1. Hf1 N1 Ru1 [Pm]: PET-OMat-S (machine-learned potential) volume per atom 13.4 Å³ per atom
2. S1 Sb1 Sc1 Te2 [R3m], lattice fixed to that of InSbSTe2: PET-OMat-S+D3(BJ) (machine-learned potential) bulk modulus B 32 GPa
3. Ge2In2O5 [P-3m1]: DFT-LDA (remark: doubtful: it includes the strain energy of another functional's geometry) E_f -1.30 eV per atom
4. C1 Pb1 Si1 Te1 [R3m], external pressure of 2 GPa: RPBE volume per atom 26.7 Å³ per atom
5. Ag1 Al12 Cu1 Ir2 [P3m1]: PET-MAD-S 1.6 (machine-learned potential) (remark: without LO-TO splitting) highest phonon wavenumber at q = 0 (without LO–TO splitting) 413 cm-1
6. Cd2 Ga2 O5 [P-3m1]: vdW-DF-cx theoretical direct band gap 0.824 eV
7. RbAgO [I4/mmm]: DFT-LDA (remark: doubtful) reciprocal of the direction-averaged inverse hole effective mass 2.857 m_0
8. C1 Si1 Sn1 Ta1 [Pmm2]: GGA-PBE volume per atom 17.1 Å³ per atom
9. Al1 N4 Y3 [R-3m]: DFT-LDA volume per atom 12.5 Å³ per atom
10. Be2 Ga2 Sc1 Ta1 [P-3m1], external pressure of 4 GPa: GGA-PBEsol (remark: doubtful) lattice constant a 3.946 Å, lattice constant c 6.128 Å, mean distance d_avg of the 3 nearest atoms from the Ga site 2.283 Å
11. Li2 Mg1 Mn3 O8 [R-3m]: PBE+U magnetic moment per atom 0.64 μB/atom; vs lab value: Li2 Mg1 Mn3 O8 (P4332): net moment 0.643 μB/atom (roughly, at 1.8 K, by magnetisation measurements, on a polycrystal)
12. Li12 Mn4 O11 S1 [Amm2], +2% (010) biaxial strain: GGA-PBEsol (remark: not the ground state) longest S–neighbour distance in the first coordination sphere 2.228 Å, lattice strain Δd/d_0 of the (010) planes -0.888 %
13. Hf1 Se8 Ti3 [Cm]: GFN1-xTB (tight binding) (remark: doubtful: the gap is so narrow that the bands may be inverted) reciprocal of the direction-averaged inverse hole effective mass 0.237 m_0
14. N1 W1 [P63/mmc]: GGA-PBEsol polycrystalline longitudinal sound velocity 6.744 km/s, transverse wave speed c_T in a polycrystalline solid 3.910 km/s, Θ_D (elastic) 600.3 K
15. Si4 Ta2 Ti1 Zr1 [Pmm2]: DFT-LDA theoretical density 8.235 g/cm3, average nearest-neighbor distance ⟨d_NN⟩ 2.598 Å, lattice constant a 3.585 Å, lattice constant b 7.553 Å, lattice constant c 4.567 Å, mean distance d_avg of the 6 nearest atoms from the Ta site 2.680 Å
16. L10 TiGa [P4/mmm], -1.2% [001] uniaxial strain: MACE-MPA-0 (machine-learned potential) lowest zone-center optical phonon frequency (negative if imaginary) 168.1 cm-1
17. N2 Nb1 Ta1 [Pmm2]: GGA-PBEsol (remark: without LO-TO splitting) highest phonon wavenumber at q = 0 (without LO–TO splitting) 588 cm-1
18. TaNb3N4 [Pmm2], +1.5% uniaxial strain along [010]: GGA-PBE strain energy E_s 4.685 meV atom⁻¹, uniaxial normal stress (compression negative) 9.255 GPa
19. hcp Cu: GGA-PBE electronic DOS in a window of about ±0.2 eV centered on the Fermi energy 0.329 states/eV per atom, mean magnitude of the group velocity on the Fermi surface 9.742 10⁵ m/s
20. Cd1 S2 Zn1 [P3m1]: DFT-LDA volume per atom 21.4 Å³ per atom
21. Hf1 O4 Zr1 [Cmmm]: GGA-PBEsol theoretical density 7.368 g/cm3, average nearest-neighbor distance ⟨d_NN⟩ 2.080 Å, lattice constant a 6.827 Å, lattice constant b 6.842 Å, lattice constant c 3.220 Å, mean distance d_avg of the 6 nearest atoms from the Hf site 2.080 Å
22. Ge1 O8 Si2 Sn1 [Pmmm]: HSE06@PBE theoretical band-gap energy 3.88 eV
23. W2Mo2Se5Te3 [P3m1], -2% uniaxial strain along [11-20]: rev-vdW-DF2 volume per atom 22.0 Å³ per atom
24. As1 B3 P2 [Imm2]: r²SCAN E_f -0.36 eV per atom